K3OBr (Pm-3m, #221), S_{O} center, 25% S; PBEsol; calculated largest eigenvalue gap in the neighborhood of the Fermi level: 1.132 eV; calculated energy separation between the highest filled and lowest empty states: 1.132 eV
ZrW2O8 (zirconium tungstate) (Pmn21, #31), Se_{O} center (site 4 of 6), 1 in 32; HSE06; calculated largest eigenvalue gap in the neighborhood of the Fermi level: 3.291 eV; calculated energy separation between the highest filled and lowest empty states: 3.291 eV; vs observed: undoped ZrW2O8 (P213): band gap 4.0 eV
Li5ReO6 (C2/m, #12), Ni_{Li} center (site 1 of 3), 1 in 20; r2SCAN; calculated largest eigenvalue gap in the neighborhood of the Fermi level: 1.111 eV; calculated energy separation between the highest filled and lowest empty states: 0.123 eV
GaAlTeSe (P3m1), neutral Se-on-Ga antisite (next to 1 Al and 3 Te), 48-atom cell; HSE06+D3(BJ) (remark: doubtful: the moment doesn't fit the electron count, so bands are partly filled on this k-mesh); calculated largest eigenvalue gap in the neighborhood of the Fermi level: 0.678 eV; calculated energy separation between the highest filled and lowest empty states: 0.000 eV; M_tot per cell: 0.500 μ_B; maximum site-projected spin moment: 0.238 μ_B
spinel cadmium indate (Fd-3m, #227); r²SCAN+rVV10; calculated largest eigenvalue gap in the neighborhood of the Fermi level: 1.556 eV; calculated energy separation between the highest filled and lowest empty states: 1.556 eV
delafossite ScCuO2 (R-3m, #166); DD-r²SCANH; calculated largest eigenvalue gap in the neighborhood of the Fermi level: 3.958 eV; calculated energy separation between the highest filled and lowest empty states: 3.958 eV; vs observed: optical gap 3.88 eV (3-layer polytype, powder, UV-vis absorption spectra)
M-gadolinium niobate; HSE06; calculated largest eigenvalue gap in the neighborhood of the Fermi level: 5.140 eV; calculated energy separation between the highest filled and lowest empty states: 5.140 eV; maximum site-projected spin moment: 6.940 μ_B; vs observed: optical gap 4.93 eV (from a fit that allows for excitons, at an unstated temperature, by diffuse reflectance, on a powder)
YSc4In3N8 (Pm, #6); ωB97X; calculated largest eigenvalue gap in the neighborhood of the Fermi level: 6.903 eV; calculated energy separation between the highest filled and lowest empty states: 6.903 eV
Pb8S5Se3 (Cm, #8), Sb_{Se} center (site 3 of 3), 16.7% Sb; r²SCAN+rVV10; calculated largest eigenvalue gap in the neighborhood of the Fermi level: 0.296 eV; calculated energy separation between the highest filled and lowest empty states: 0.000 eV
NaBiHf2O6 (C2/m, #12), N_{O} center (2-fold site), 1 in 18; HISS (remark: doubtful); calculated largest eigenvalue gap in the neighborhood of the Fermi level: 2.789 eV
P4N6O (Pnnm, #58); DD-r²SCANH; calculated largest eigenvalue gap in the neighborhood of the Fermi level: 7.554 eV; calculated energy separation between the highest filled and lowest empty states: 7.554 eV
SnSi5C6 (Cm, #8), neutral V_{Si} center (site 1 of 5), 36-atom cell; r2SCAN (remark: doubtful: the run may have ended in a false, metastable or unconverged electronic or spin state); calculated largest eigenvalue gap in the neighborhood of the Fermi level: 1.026 eV; calculated energy separation between the highest filled and lowest empty states: 0.000 eV
Sr5Ca3Si4 (Pm, #6), Sc_{Sr} center (site 3 of 5), 1 in 10; r2SCAN; calculated largest eigenvalue gap in the neighborhood of the Fermi level: 0.527 eV; calculated energy separation between the highest filled and lowest empty states: 0.000 eV
tetragonal calcium tungstate, Bi_{Ca} center, 1 in 8; r2SCAN; calculated largest eigenvalue gap in the neighborhood of the Fermi level: 3.894 eV; calculated energy separation between the highest filled and lowest empty states: 0.000 eV
Ga2Al3PAs4 (R3m, #160); HSE06; calculated largest eigenvalue gap in the neighborhood of the Fermi level: 2.010 eV; calculated energy separation between the highest filled and lowest empty states: 2.010 eV
Al4PAsSb2 (I-4, #82), neutral V_{Al} center, 40-atom cell; HSE06; calculated largest eigenvalue gap in the neighborhood of the Fermi level: 0.902 eV; calculated energy separation between the highest filled and lowest empty states: 0.000 eV